Simulation summary

According to PET-OMat-S (machine-learned potential), PtNi8 in I4/mmm, tetragonal has a bulk modulus of 206 GPa.

According to GGA-PBEsol, Co2NiCu in P2_1/m, monoclinic (-3% [100] uniaxial strain) has a net magnetization of 0.93 Bohr magnetons per atom.

At the RPA@r2SCAN level, PdInSn4 in P4/mmm, tetragonal shows an E_f of -0.09 eV/atom.

According to PET-OMat-S (machine-learned potential), Mg2Sc2Cu in I4/mmm, tetragonal has a lowest ω_opt(Γ) (< 0 if imaginary) of 116.8 cm-1.

At the PET-OMat-S (machine-learned potential) level, CrSb2O6 in P4_2/mnm, tetragonal shows a lowest ω_opt(Γ) (< 0 if imaginary) of 68.49 cm-1.

According to PET-OMat-S (machine-learned potential), Ta2MoO8 in Cmm2, orthorhombic (at 10 GPa) has a V/N of 13.5 Å3/atom.

At the LDA level, NbAu3Zn2 in P4/mmm shows a N(E) within ~0.2 eV of EF of 0.418 states/eV per atom.

At the MACE-MPA-0 (machine-learned potential) level, CaGeTe2O8 in R-3m, rhombohedral shows a C11 of 91.73 GPa, a C12 of 141.9 GPa, a C13 of -7.94 GPa, a C33 of 99.93 GPa and a C44 of -25.98 GPa.

According to TM, InSnBi in P-43m (remark: doubtful: it includes the strain energy of another functional's geometry) has an E_f of 0.12 eV/atom.

According to r²SCAN, MoPt3 in P6_3/mmc, hexagonal has a N(E) within ~0.2 eV of EF of 0.676 states/eV per atom, a VRH shear modulus G of 106.0 GPa, a Young's modulus (Voigt–Reuss–Hill average) of 283.0 GPa, a ΔE relative to Pmmn of 52.36 meV/atom, a ν (Hill average) of 0.335 and a longitudinal sound velocity vl (polycrystalline) of 4.796 km s⁻¹.

As measured, C5H3ClN2O2 (P1) has a volume of 11.50 Å³/atom (100 K, diffraction). At the r2SCAN+D4 level, C5H3ClN2O2 in P1, triclinic shows a V/N of 11.3 Å3/atom.

At the MACE-MPA-0 (machine-learned potential) level, CrMnAs2 in Pmn21 (+0.5% biaxial strain in the (100) plane) shows a total energy per atom referenced to zero strain of 0.348 meV/atom and a mean in-plane stress σ∥ (positive = tensile) of 0.704 GPa.